DFT results

[DFT-PBE] VNiSe (space group Pnma, orthorhombic): mass density = 7.58 g/cm3, energy relative to competing phases = 375 meV/atom, cohesive energy of the solid = 4.40 eV/atom, density of states at the Fermi energy = 0.89 per eV per atom
[r2SCAN+U] perovskite CrTmO₃: mass density = 8.40 g/cm3, energy relative to competing phases = -43 meV/atom
[DFT-HSE06] PdNa₂H₃ (space group Cmmm, orthorhombic): computed VBM–CBM gap = 0.49 eV
[DFT-r2SCAN] MoTiGe (space group Pnma, orthorhombic): shear modulus G = 96 GPa, Young's modulus = 246 GPa
[DFT-PBE] HgO (space group F-43m), no spin: volume per atom = 18.5 Å3/atom; vs observed: HgO (Imm2): volume 16.13 Å³/atom (diffraction)
[DFT-PBE] Ho2Au5 (space group P21/m): incompressibility = 102 GPa
[DFT-PBE] Sn₄PdNa₂Cs₂ (space group C2/c, monoclinic): magnetic moment = 0.00 μB per atom
[DFT-PBE] Al₃FeZr₂ (space group R3̄m, rhombohedral): E_form = -0.47 eV/atom
[DFT-r2SCAN] C14 Mn₂Zr (space group P6₃/mmc, hexagonal), without spin polarization: mass density = 7.95 g/cm3, cohesive energy of the solid = 3.91 eV/atom, density of states at the Fermi energy = 1.32 per eV per atom
[DFT-r2SCAN] Ir₂ScSi₂ (space group P4/nmm, tetragonal): volume per atom = 15.8 Å3/atom
[DFT-r2SCAN] SnCoLa (space group Pnma, orthorhombic): E_form = -0.47 eV/atom
[DFT-r2SCAN] NiCoP₄ (space group P2₁/c, monoclinic): E_form = -0.38 eV/atom
[DFT-r2SCAN] Pt₃Lu₂Si₅ (space group Ibam, orthorhombic): mass density = 10.76 g/cm3, cohesive energy of the solid = 5.84 eV/atom, density of states at the Fermi energy = 0.251 per eV per atom
[PBEsol+U+V] Fe₄CoMgO₈ (space group F4̄3m, cubic), element: Fe: mean linear-response U = 5.65 eV, metal–ligand Hubbard ⟨V⟩ (LR) = 0.86 eV, PBEsol+U+V d-orbital weight at the VBM = 17 %
[DFT-r2SCAN] Pt₅Hf₂Sc₂U (space group Cmcm, orthorhombic): volume per atom = 19.3 Å3/atom
[DFT-r2SCAN] LuNiP (space group I41md): mass density = 9.20 g/cm3, cohesive energy of the solid = 5.40 eV/atom, density of states at the Fermi energy = 0.46 per eV per atom
[r2SCAN+rVV10] V4S9Br4 (space group P4/nmm): volume per atom = 24.6 Å3/atom
[r2SCAN+U] VNbF₇ (space group Cmcm, orthorhombic): magnetic moment = 0.00 μB per atom
[DD-RSH-CAM with spin-orbit coupling] InCuRb₂Cl₆ (space group Fm3̄m, cubic): computed smallest vertical gap relative to the band gap Eg, both from DD-RSH-CAM = 0.00 eV
[DFT-r2SCAN] FeSbAs (space group Pmn2₁, orthorhombic): highest magnetic moment on any atom = 1.89 μB, absolute DOS spin polarization at EF = 0.0 %
[DFT-HSE06] NaCaAs (space group P-62m): computed VBM–CBM gap = 1.66 eV
[DFT-r2SCAN] AlCaLiF₆ (space group P312, trigonal): mass density = 3.01 g/cm3, energy relative to competing phases = -18 meV/atom, cohesive energy of the solid = 5.26 eV/atom; vs observed: AlCaLiF6 (trigonal, P-31c): density 2.99 g/cm³ (300 K)
[DFT-HSE06] SnTi₂PbO₆ (space group Pmm2, orthorhombic): computed VBM–CBM gap = 2.46 eV
[DFT-r2SCAN] HgCuSi₂O₆ (space group Imma, orthorhombic): E_form = -1.94 eV/atom
[DFT-PBE] Fe₄MnTiSi₂ (space group P4/mmm, tetragonal): mass density = 7.09 g/cm3, energy relative to competing phases = 9 meV/atom, cohesive energy of the solid = 5.25 eV/atom, density of states at the Fermi energy = 0.89 per eV per atom
[PBEsol+DMFT at 600 K] Al3CrO6 (space group R3), double counting: following, kelvin: 600: mean long-time local moment on chromium in dynamical mean-field theory = 2.9 μB
[DFT-r2SCAN] WOsLiO₆ (space group P4₂nm, tetragonal): computed VBM–CBM gap = 0.80 eV
[DFT-r2SCAN] ScBiO₃ (space group R3c, rhombohedral): mass density = 7.27 g/cm3, energy relative to competing phases = 27 meV/atom, cohesive energy of the solid = 5.51 eV/atom
[DFT-r2SCAN] Dy₂SiTe (space group P6₃/mmc, hexagonal): E_form = -1.28 eV/atom
[r2SCAN+D4] SbSBr (space group Pmmn, orthorhombic): E_form = -0.41 eV/atom
[DFT-r2SCAN] Sr4Be3Si3F2 (space group R3m): magnetic moment = 0.00 μB per atom
[DFT-r2SCAN] Au₂O₃ (space group Fdd2, orthorhombic): shear modulus G = 45 GPa, Young's modulus = 119 GPa